compound & symmetry & case & functional & remark & result & measured \\
\hline
Ca4O3F2 & C2/m & N substituting for O (6-fold site), 1 in 9 & r2SCAN+D3(BJ)-ATM & doubtful & calculated max. energy gap near E$_{F}$ 2.385 eV & - \\
Sb$_{4}$STe$_{5}$ & - & P atom occupying a Te lattice site (P$_{\mathrm{Te}}$) (site 3 of 3) in a sheet, 1/10 substitution & DFT (LDA) & - & calculated max. energy gap near E$_{F}$ 0.364 eV; calculated energy gap between occupied and unoccupied states 0.000 eV & - \\
TlLiNa$_{2}$Cl$_{6}$ & R3 & - & DFT (LDA) & - & calculated max. energy gap near E$_{F}$ 3.672 eV; calculated energy gap between occupied and unoccupied states 2.462 eV & - \\
Zn$_{3}$Cd$_{3}$S$_{4}$Te$_{2}$ & P3m1 & neutral vacant Te site (Va$_{\mathrm{Te}}$) (site 2 of 2), 36-atom supercell & HSE12s & - & calculated max. energy gap near E$_{F}$ 1.384 eV; calculated energy gap between occupied and unoccupied states 1.384 eV & - \\
CuKH$_{2}$ & C2/m & - & WC & - & calculated max. energy gap near E$_{F}$ 1.197 eV; calculated energy gap between occupied and unoccupied states 1.197 eV & - \\
brownmillerite-type dicalcium aluminate & - & Na atom occupying a Ca lattice site (Na$_{\mathrm{Ca}}$), 1/8 substitution & r2SCAN+D3(BJ)-ATM & - & calculated max. energy gap near E$_{F}$ 4.309 eV; calculated energy gap between occupied and unoccupied states 0.000 eV & - \\
Al7P6Sb & R3 & - & DFT-PBEsol & - & calculated max. energy gap near E$_{F}$ 1.299 eV; calculated energy gap between occupied and unoccupied states 1.299 eV & - \\
Rb2Ag2GeS4 & C2/c & As substituting for S (site 2 of 2), 1 in 16 & DFT-HSE06 & - & calculated max. energy gap near E$_{F}$ 1.293 eV; calculated energy gap between occupied and unoccupied states 1.272 eV; net spin magnetic moment per cell 1 μ_B; largest local spin magnetic moment μ$_{spin}$ 0.335 μ_B & - \\
chalcopyrite CuBS$_{2}$ & - & - & sX-LDA & - & calculated max. energy gap near E$_{F}$ 2.721 eV; calculated energy gap between occupied and unoccupied states 2.721 eV & band gap 3.61 eV (powder, UV-Vis diffuse reflectance) \\
CdCN2 & R-3m & Mo substituting for Cd, 1 in 8 & DFT-PBEsol & doubtful & calculated max. energy gap near E$_{F}$ 1.102 eV & - \\
Cs2KRhF6 & Fm-3m & Rb substituting for K, 1 in 4 & DD-PBE0 & - & calculated max. energy gap near E$_{F}$ 7.614 eV; calculated energy gap between occupied and unoccupied states 7.614 eV & - \\
orthorhombic perovskite yttrium indium oxide & - & Ag atom occupying an In lattice site (Ag$_{\mathrm{In}}$), 1/8 substitution & r2SCAN+D3(BJ) & doubtful & calculated max. energy gap near E$_{F}$ 2.019 eV & undoped YInO3 (P63cm): band gap 3.8 eV (powder, diffuse reflectance edge) \\
ZrHf$_{4}$S$_{4}$Se$_{6}$ & - & Sb atom occupying a Se lattice site (Sb$_{\mathrm{Se}}$) (site 4 of 6) in a sheet, Sb doping level: 8.33% & DFT-HSE06 & - & calculated max. energy gap near E$_{F}$ 0.371 eV; calculated energy gap between occupied and unoccupied states 0.000 eV & - \\
Al$_{3}$InPAs$_{3}$ & R3m & - & DFT-HSE06 & - & calculated max. energy gap near E$_{F}$ 2.102 eV; calculated energy gap between occupied and unoccupied states 2.102 eV & - \\
SnGeSi$_{4}$N$_{8}$ & I$\bar{4}$ & neutral native Ge interstitial (Ge$_{\mathrm{i}}$), 28-atom supercell & B3LYP & - & calculated max. energy gap near E$_{F}$ 1.783 eV; calculated energy gap between occupied and unoccupied states 1.783 eV & - \\
Hf$_{2}$SnSrO$_{6}$ & R3 & neutral vacant O site (Va$_{\mathrm{O}}$) (next to 2 Hf and 1 Sn), 30-atom supercell & SCAN+rVV10 & doubtful & calculated max. energy gap near E$_{F}$ 1.550 eV & - \\
In$_{2}$CaAs$_{2}$O$_{7}$ & R32 & Bi atom occupying an As lattice site (Bi$_{\mathrm{As}}$), 1/6 substitution & DFT-PBEsol & - & calculated max. energy gap near E$_{F}$ 2.657 eV; calculated energy gap between occupied and unoccupied states 2.657 eV & - \\
NaAlP2S6 & Fdd2 & neutral Al-on-Na antisite, 40-atom cell & DD-RSH-CAM & doubtful & calculated max. energy gap near E$_{F}$ 2.492 eV & - \\
rhombohedral lanthanum gallate & R$\bar{3}$c & Te atom occupying a Ga lattice site (Te$_{\mathrm{Ga}}$), 1/6 substitution & DFT-PBEsol & doubtful & calculated max. energy gap near E$_{F}$ 0.935 eV & undoped LaGaO3 (orthorhombic perovskite, Pnma): band gap 4.4 eV \\
beta-gallium(II) sulfide & - & - & r2SCAN+D3(BJ)-ATM & - & calculated max. energy gap near E$_{F}$ 1.990 eV; calculated energy gap between occupied and unoccupied states 1.990 eV & band gap 2.59 eV (beta polytype, hexagonal, 77 K) \\
SrB2S4 & P2/m & - & TASK & - & calculated max. energy gap near E$_{F}$ 3.550 eV; calculated energy gap between occupied and unoccupied states 3.550 eV & - \\
ZnO & F-43m & H substituting for O, 12.5% H & DFT-HSE06 & - & calculated max. energy gap near E$_{F}$ 2.977 eV; calculated energy gap between occupied and unoccupied states 0.000 eV & undoped ZnO (zinc blende, F-43m): band gap 3.27 eV \\
PtCa$_{2}$O$_{4}$ & Cmmm & S atom occupying an O lattice site (S$_{\mathrm{O}}$) (4-fold site), 1/16 substitution & DFT-HSE06 & - & calculated max. energy gap near E$_{F}$ 2.799 eV; calculated energy gap between occupied and unoccupied states 2.799 eV & - \\
calcium oxide & - & Si atom occupying an O lattice site (Si$_{\mathrm{O}}$), 1/16 substitution & DFT-HSE06 & doubtful & calculated max. energy gap near E$_{F}$ 1.502 eV & undoped CaO (Fm-3m): band gap 6.9 eV (direct, from optical data) \\
kaliochalcite (KH$_{3}$Cu$_{2}$S$_{2}$O$_{10}$) & - & neutral native S interstitial (S$_{\mathrm{i}}$), 36-atom supercell & DFT-HSE06 & doubtful & calculated max. energy gap near E$_{F}$ 2.196 eV & - \\
TlNaFr$_{2}$F$_{6}$ & Fm$\bar{3}$m & neutral vacant Tl site (Va$_{\mathrm{Tl}}$), 40-atom supercell & HISS & - & calculated max. energy gap near E$_{F}$ 5.975 eV; net spin magnetic moment per cell 3 μ_B & - \\
In3AlSb4 & I-42m & - & HISS & - & calculated max. energy gap near E$_{F}$ 1.225 eV; calculated energy gap between occupied and unoccupied states 1.225 eV & - \\
Cu$_{2}$LiKBr$_{4}$ & I222 & - & DFT-HSE06 & - & calculated max. energy gap near E$_{F}$ 3.372 eV; calculated energy gap between occupied and unoccupied states 3.372 eV & - \\
lutetium pyrogermanate & C2/m & neutral vacant Ge site (Va$_{\mathrm{Ge}}$), 33-atom supercell & BLYP & - & calculated max. energy gap near E$_{F}$ 2.848 eV; calculated energy gap between occupied and unoccupied states 0.230 eV & - \\
anhydrite III (calcium sulfate) & P6$_{4}$22 & neutral native S interstitial (S$_{\mathrm{i}}$), 54-atom supercell & SCAN0 & - & calculated max. energy gap near E$_{F}$ 5.552 eV; calculated energy gap between occupied and unoccupied states 5.552 eV & - \\
Sn$_{2}$CdO$_{2}$Br$_{2}$ & - & N atom occupying an O lattice site (N$_{\mathrm{O}}$) in a sheet, N doping level: 25% & DFT-r2SCAN & - & calculated max. energy gap near E$_{F}$ 2.516 eV; calculated energy gap between occupied and unoccupied states 0.000 eV & - \\
n = 2 Ruddlesden–Popper Ti$_{2}$Sr$_{3}$O$_{7}$ & - & W atom occupying a Ti lattice site (W$_{\mathrm{Ti}}$), 1/4 substitution & DFT-HSE06 & doubtful: the moment doesn't fit the electron count, so bands are partly filled on this k-mesh & calculated max. energy gap near E$_{F}$ 2.625 eV; calculated energy gap between occupied and unoccupied states 0.000 eV; net spin magnetic moment per cell 1.497 μ_B; largest local spin magnetic moment μ$_{spin}$ 0.683 μ_B & undoped Ti2Sr3O7 (layered perovskite, I4/mmm): band gap 3.2 eV \\